First-principles data

LaBiV2O7 (space group Imma)
functional: r2SCAN
highest spin moment of any atom: 1.040 μB

NaGdO2 (space group I4_1/amd), +2% isotropic strain within the (001) plane
functional: r2SCAN0
highest spin moment of any atom: 6.907 μB

RbKFe2F6 (space group P4/mmm)
functional: r2SCAN
highest spin moment of any atom: 3.670 μB

TaVO4 (space group Cmmm)
functional: PBEsol
remark: not the ground state
highest spin moment of any atom: 1.311 μB

h-lithium manganese borate
functional: PBE+U
highest spin moment of any atom: 4.620 μB

SrP2Cr2O8 (space group P1)
functional: r2SCAN
highest spin moment of any atom: 3.730 μB

Na4CuO3 (space group Cc)
functional: r2SCAN
highest spin moment of any atom: 0.518 μB

Sr3IrCr2O9 (space group C2/c)
functional: r2SCAN
highest spin moment of any atom: 2.580 μB

NiBrI (space group R3m), +4.5% isotropic strain within the (0001) plane
functional: vdW-DF-C09
highest spin moment of any atom: 1.288 μB

ScNiSb (space group F-43m), keeping the HoNiSb lattice
functional: PBEsol
highest spin moment of any atom: 0.000 μB

rutile-type iron(II) fluoride
functional: PBE
highest spin moment of any atom: 3.603 μB
lab value: ordered moment = 3.93 μB (rutile, single crystal, for Fe, high-energy nonresonant magnetic x-ray diffraction)

Li4Fe5Sb3O16 (space group P1)
functional: PBE+U
highest spin moment of any atom: 4.300 μB

SrVF6 (space group Cmme)
functional: PBE+U
highest spin moment of any atom: 1.010 μB

Co2Hg3Tl (space group Fd-3m)
functional: PBE
highest spin moment of any atom: 1.400 μB

cuprous chromite (CuCrO2) (space group C2/m)
functional: PBE+U
highest spin moment of any atom: 2.924 μB
lab value: CuCrO2 (R-3m): ordered moment = 2.8 μB (single crystal, for Cr, 5 K, neutron diffraction)

NaGdSSe (space group R3m)
functional: PBE
highest spin moment of any atom: 6.929 μB